Within MACE-MPA-0 (machine-learned potential), GeZnSnO4 (space group Pmma, orthorhombic) (remark: without LO-TO splitting) is found to have a highest phonon wavenumber at q = 0 (without LO–TO splitting) of 636 cm⁻¹.
Within GGA-PBE, Sn3SiGe4 (space group P3m1) (-1% biaxial strain in the (11-20) plane) (remark: without LO-TO splitting) is found to have a highest phonon wavenumber at q = 0 (without LO–TO splitting) of 351 cm⁻¹.
AlAsO4 (space group I-4) (-1% uniaxial strain along [001]) was studied in GGA-PBEsol (remark: without LO-TO splitting), where its highest phonon wavenumber at q = 0 (without LO–TO splitting) equals 949 cm⁻¹.
Within PET-OMat-S+D3(BJ) (machine-learned potential), ordered ZnS0.5Se0.5 (space group P3m1, trigonal) (at 2 GPa) (remark: without LO-TO splitting) is found to have a highest phonon wavenumber at q = 0 (without LO–TO splitting) of 344 cm⁻¹.
Within MACE-MPA-0 (machine-learned potential), La2ZnZrO6 (lanthanum zinc zirconium oxide) (space group R-3, rhombohedral) (remark: without LO-TO splitting) is found to have a highest phonon wavenumber at q = 0 (without LO–TO splitting) of 660 cm⁻¹.
Within PET-OMat-S+D3(BJ) (machine-learned potential), NaFeN (sodium iron nitride) (space group P6_3mc, hexagonal) (+0.5% biaxial strain in the (10-10) plane) (remark: without LO-TO splitting) is found to have a highest phonon wavenumber at q = 0 (without LO–TO splitting) of 632 cm⁻¹.
AlPS4 (space group P-42c, tetragonal) (+3% biaxial strain in the (001) plane, other dimensions held) was studied in PBE+D3(BJ) (remark: without LO-TO splitting), where its highest phonon wavenumber at q = 0 (without LO–TO splitting) equals 566 cm⁻¹.
CsCrS2 (cesium chromium sulfide) (space group R-3m, rhombohedral) was studied in MACE-MPA-0 (machine-learned potential) (remark: without LO-TO splitting), where its highest phonon wavenumber at q = 0 (without LO–TO splitting) equals 297 cm⁻¹.
Within GGA-PBE, fluorite-type SrF2 (at 8 GPa) (remark: without LO-TO splitting) is found to have a highest phonon wavenumber at q = 0 (without LO–TO splitting) of 316 cm⁻¹. In experiments on SrF2 (fluorite, Fm-3m) at ambient pressure, the highest zone-centre phonon is 383 cm⁻¹ (300 K).
AgCuCl2 (silver copper chloride) (space group P3m1, trigonal) (+3.6% biaxial strain in the (0001) plane) was studied in AM05 (remark: without LO-TO splitting), where its highest phonon wavenumber at q = 0 (without LO–TO splitting) equals 233 cm⁻¹.
cubic perovskite ZrBaO3 (at 4 GPa) was studied in GGA-PBE (remark: without LO-TO splitting), where its highest phonon wavenumber at q = 0 (without LO–TO splitting) equals 481 cm⁻¹. As measured, ZrBaO3 (cubic perovskite, Pm-3m) at ambient pressure has a highest zone-centre phonon of 516 cm⁻¹ (single crystal, infrared reflectivity with Kramers-Kronig analysis).
Within EAM (force field), L10 CuNi (space group P4/mmm, tetragonal) (remark: without LO-TO splitting) is found to have a highest phonon wavenumber at q = 0 (without LO–TO splitting) of 277 cm⁻¹.
ordered Mg0.25Zn0.75O (space group Cm, monoclinic) (-1.2% biaxial strain in the (100) plane) was studied in GGA-PBEsol (remark: without LO-TO splitting), where its highest phonon wavenumber at q = 0 (without LO–TO splitting) equals 553 cm⁻¹.
A sheet of BN (+2.4% uniaxial strain along a shortest lattice vector) was studied in r²SCAN (remark: without LO-TO splitting), where its highest phonon wavenumber at q = 0 (without LO–TO splitting) equals 1340 cm⁻¹.
Within GGA-PBE, CsCl-type TiBe (remark: without LO-TO splitting) is found to have a highest phonon wavenumber at q = 0 (without LO–TO splitting) of 472 cm⁻¹.
2H-Si0.5Ge0.5 was studied in LDA (remark: without LO-TO splitting), where its highest phonon wavenumber at q = 0 (without LO–TO splitting) equals 409 cm⁻¹. In the lab, Si0.5Ge0.5 (diamond-type random alloy, Fd-3m) shows a highest zone-centre phonon of 490 cm⁻¹ (film, 300 K, Raman scattering).
ZrMoS4 (zirconium molybdenum sulfide) (space group P-6m2, hexagonal) was studied in GFN1-xTB (tight binding) (remark: doubtful: it relaxed to a cell whose proportions differ from the given one's by over 8%; without LO-TO splitting), where its highest phonon wavenumber at q = 0 (without LO–TO splitting) equals 364 cm⁻¹.
MgZnPI (space group P3m1) (+0.8% biaxial strain in the (0001) plane) was studied in GGA-PBEsol (remark: without LO-TO splitting), where its highest phonon wavenumber at q = 0 (without LO–TO splitting) equals 379 cm⁻¹.
Within MACE-MPA-0 (machine-learned potential), the Ir-Ag-Cu-Al compound IrAgCuAl9 (space group P4mm, tetragonal) (remark: without LO-TO splitting) is found to have a highest phonon wavenumber at q = 0 (without LO–TO splitting) of 317 cm⁻¹.
ordered Hf0.5Ti0.5N (space group Pmmn, orthorhombic) (-3% biaxial strain in the (001) plane) was studied in PET-MAD-S 1.6 (machine-learned potential) (remark: without LO-TO splitting), where its highest phonon wavenumber at q = 0 (without LO–TO splitting) equals 619 cm⁻¹.
Within SevenNet-l3i5 (machine-learned potential), La2YAlO6 (lanthanum yttrium aluminum oxide) (space group P3m1, trigonal) (remark: without LO-TO splitting) is found to have a highest phonon wavenumber at q = 0 (without LO–TO splitting) of 748 cm⁻¹.
Within MACE-MPA-0 (machine-learned potential), TiGeO4 (space group F-43m, cubic) (remark: without LO-TO splitting) is found to have a highest phonon wavenumber at q = 0 (without LO–TO splitting) of 934 cm⁻¹.
Sn3Sb (space group Pmmm) was studied in LDA (remark: without LO-TO splitting), where its highest phonon wavenumber at q = 0 (without LO–TO splitting) equals 128 cm⁻¹.
Within GGA-PBEsol, B2 RhY (space group Pm-3m, cubic) (-2.25% uniaxial strain along [001]) (remark: without LO-TO splitting) is found to have a highest phonon wavenumber at q = 0 (without LO–TO splitting) of 149 cm⁻¹.